Calculated properties

Task: estimate the DFT (PBEsol) result for Gd1 Ge2 Y1 [Amm2] (+0.5% biaxial strain in the (100) plane).
Answer: maximum first-shell Gd–neighbour separation r$_{max}$ 3.213 Å and out-of-plane strain ε$_⊥$ for the (100) orientation -0.304 %

Q: What does DFT (PBEsol) give for ordered Ta$_{1.5}$Nb$_{0.5}$O$_5$ [Pm]?
A: The electron effective mass is 0.57 m_e.

Q: What does r2SCAN meta-GGA give for Al2 Ga1 N3 [P3m1] (+3% shear strain between [11-20] and [1-100]) (remark: doubtful)?
A: The hole effective mass (harmonic mean over directions) is 0.617 m_e.

Task: estimate the DFT (PBEsol) result for Cs2FBr [P4/mbm].
Answer: a 8.241 Å, lattice constant c 4.002 Å, crystal density 4.457 g/cm³ and mean distance to the closest neighbouring atom 3.038 Å

Q: What does PET-OMat-S (machine-learned potential) give for Ba1 Se1 Te1 [Fmmm] (-0.5% biaxial strain in the (010) plane)?
A: The mean atomic volume is 36.2 Å³/atom.

Task: estimate the r2SCAN meta-GGA result for ordered In$_{0.875}$Al$_{0.125}$P$_{0.875}$As$_{0.125}$ [Pm] (+1% biaxial strain in the (001) plane).
Answer: mean atomic volume 25.7 Å³/atom

Task: estimate the rev-vdW-DF2 result for a 2D form of Se2 W1 (on the lattice of WS2).
Answer: ionization potential (IP) 5.06 eV

Task: estimate the DFT (PBE) result for CsLiH4SO5 [Cm] (+1.5% biaxial strain in the (001) plane) (remark: doubtful).
Answer: hole effective mass (harmonic mean over directions) 3.333 m_e

Task: estimate the DFT (PBE) result for ordered CrHf$_{0.5}$Ti$_{0.5}$N$_2$ [P2/m] (+2.4% shear strain between [100] and [010]).
Answer: average DOS within approximately ±0.2 eV of the Fermi level 0.256 states/eV per atom, DOS spin polarization near E$_F$ -69.85 %, largest atomic spin magnetic moment 2.330 μB, strain energy per atom 2.866 meV atom⁻¹ and shear stress τ 3.939 GPa

Task: estimate the DFT (PBE) result for CdAuAlS4 [R3m].
Answer: ΔE$_f$ -0.38 eV atom⁻¹

Task: estimate the PET-MAD-S 1.6 (machine-learned potential) result for SrPd2AsSb [I4mm] (remark: without LO-TO splitting).
Answer: highest phonon wavenumber at q = 0 (without LO–TO splitting) 177 1/cm

Q: What does DFT (PBEsol) give for wurtzite BeO?
A: The computed band gap is 7.47 eV.
In the lab, BeO (P63mc) shows a band gap of 10.6 eV (wurtzite).